First-principles data

We ran WC on the (0001) surface of Ni2In3 (P-3m1) (5.3 Å film) and found that its theoretical band gap is 0.00 eV.
We ran PBE on neutral W on the Te site in rhombohedral WTeO6 (R-3) (+1% biaxial strain in the (0001) plane of the ordered structure, 32-atom supercell) and found that its mean outward shift of the defect site's first shell of neighbours is -0.018 Å and its largest shift of a host atom is 0.059 Å.
When B2 ScCu (Pm-3m) is calculated with r2SCAN, the volume is 16.9 Å³/atom. Measurements on ScCu (Pm-3m) find a volume of 17.26 Å³/atom (diffraction).
We ran WC on orthorhombic Mg3ZnO4 (Cmmm) and found that its volume is 9.6 Å³/atom.
We ran PBE on tetragonal Ca2SrPBi (P4/mmm) (remark: doubtful) and found that its density of states within about 0.2 eV of the Fermi level is 0.050 states/eV per atom.
We ran LAK on orthorhombic PdPtSn8 (C222) (remark: doubtful: it includes the strain energy of another functional's geometry) and found that its energy of mixing from PtSn4 and PdSn4 in the Ccce structure is 3.382 meV/atom.
We ran PBE+rVV10L on a freestanding sheet of 2H beta-GaSe (1 ML) (remark: doubtful: it includes the strain energy of another functional's geometry) and found that its formation energy is -0.52 eV/atom.
When the (11-20) trigonal GaBN2 surface (P3m1) (8.6 Å thick) is calculated with r2SCAN, the surface energy is 0.58 J/m2.
We ran PBEsol+D3(BJ) on the (0001) rhombohedral InCu3O2 surface (R-3m) (6.5 Å thick) and found that its ionization energy is 4.78 eV.
When a neutral Si self-interstitial in orthorhombic SnSi3Ge4 (Amm2) (pure-element reservoirs, 32-atom supercell) is calculated with PET-OMAD-S (machine-learned potential), the formation energy is 2.80 eV.
When the (101) surface of LaMn2Si2 (I4/mmm) (11.1 Å film) is calculated with r2SCAN (remark: doubtful), the work function is 4.63 eV.
When a freestanding sheet of monoclinic Bi2Sb4Se6Te3 (C2/m) (1 ML) is calculated with PBE+D3(BJ), the electron affinity is 4.64 eV.
We ran PBEsol on monoclinic Cd2HfSiO6 (Cm) and found that its density is 7.944 g/cm³, its mean distance to the nearest neighbour is 1.953 Å, its lattice constant a is 13.01 Å, its lattice constant b is 3.068 Å, its lattice constant c is 5.544 Å and its β of the conventional cell is 94.73 °.
When a (100) film of FeAs2 (about 10 Å thick, with Bi for the outermost As) is calculated with r2SCAN (remark: doubtful), the work function is 4.24 eV.
We ran MS2 on CdCl2-type CoCl2 (R-3m) and found that its net magnetic moment is 1.00 μB/atom.
When a neutral N monovacancy (site 2 of 2) in β-Ge3N4 (28-atom host supercell) is calculated with AM05 (remark: doubtful), the net spin moment of the cell is 0.379 μB and the largest spin moment on one atom is 0.092 μB.
We ran HSE06@PBE on the (110) zinc blende SiC surface (d_slab = 10.8 Å, hydrogen termination) and found that its theoretical band gap is 2.75 eV. Measurements on bulk SiC (3C, F-43m) find a band gap of 2.2 eV (bulk).
We ran PBEsol+D3 on the (110) thortveitite-type In2Ge2O7 surface (10.6 Å thick) and found that its surface energy is 1.14 J/m2.
When B4AlNSb4 (Cm) is calculated with PBEsol, the theoretical gap between filled and empty levels is 0.000 eV.
We ran LDA on substitutional Si on the Al site in chalcopyrite CuAlSe2 (1 out of 8) and found that its substitution energy is 2.43 eV.
We ran PBE on tetragonal Li2FeTe2 (P-4m2) (remark: not the ground state) and found that its largest spin moment on one atom is 3.177 μB.
We ran PBEsol on a neutral As interstitial in LaOs4As12 (Im-3) (34-atom cell) and found that its largest shift of a host atom is 1.252 Å.
We ran HSE06@PBE on MgZn3S4 (Pmn21) and found that its theoretical band gap is 3.66 eV. When Zn0.75Mg0.25S (alloy, P63mc) is measured, the band gap is 3.95 eV (film, 300 K, optical transmission).
We ran r2SCAN+D3(BJ) on the (001) rock salt CdO surface (4.7 Å thick) and found that its theoretical band gap is 0.40 eV. Measurements on bulk CdO (Fm-3m) find an optical gap of 2.1 eV (mostly optical data, may exceed electronic gap).
We ran r2SCAN on the (010) monoclinic GeSn2N4 surface (P21/m) (5.0 Å thick) and found that its mean distance to the nearest neighbour is 1.895 Å, its distance between the film's outermost nuclei is 4.196 Å and its shortest distance between two atoms is 1.723 Å.
When the (010) monoclinic InGa5P6 surface (Cm) (17.5 Å thick) is calculated with r2SCAN, the electron affinity is 4.28 eV.
When the (100) surface of HfW (Cmmm) (8.3 Å film) is calculated with PBE, the theoretical band gap is 0.00 eV.
When CsCl-type AgY is calculated with r2SCAN, the density of states within about 0.4 eV of the Fermi level is 0.718 states/eV per atom.
When a freestanding sheet of monoclinic WSeS (C2/m) (layer count 2) is calculated with rev-vdW-DF2, the cleavage energy is 0.38 J/m2.
We ran r2SCAN on the (010) monoclinic MnPd4Zn surface (P21/m) (4.1 Å thick) (remark: not the ground state; doubtful: it includes the strain energy of another functional's geometry) and found that its surface energy is 1.58 J/m2.
When neutral Ti on the Ni site in cubic NiTi2 (Fm-3m) (24-atom simulation cell, Ni-rich chemical potentials) is calculated with RPBE (remark: doubtful: it includes the strain energy of another functional's geometry), the formation energy is 2.69 eV.
We ran PBEsol on the (010) rhombohedral Cd5SeTe4 surface (R3m) (6.8 Å thick) and found that its theoretical smallest direct gap is 1.467 eV. In experiments on bulk Cd5SeTe4 (alloy, F-43m), the band gap is 1.43 eV (photoluminescence).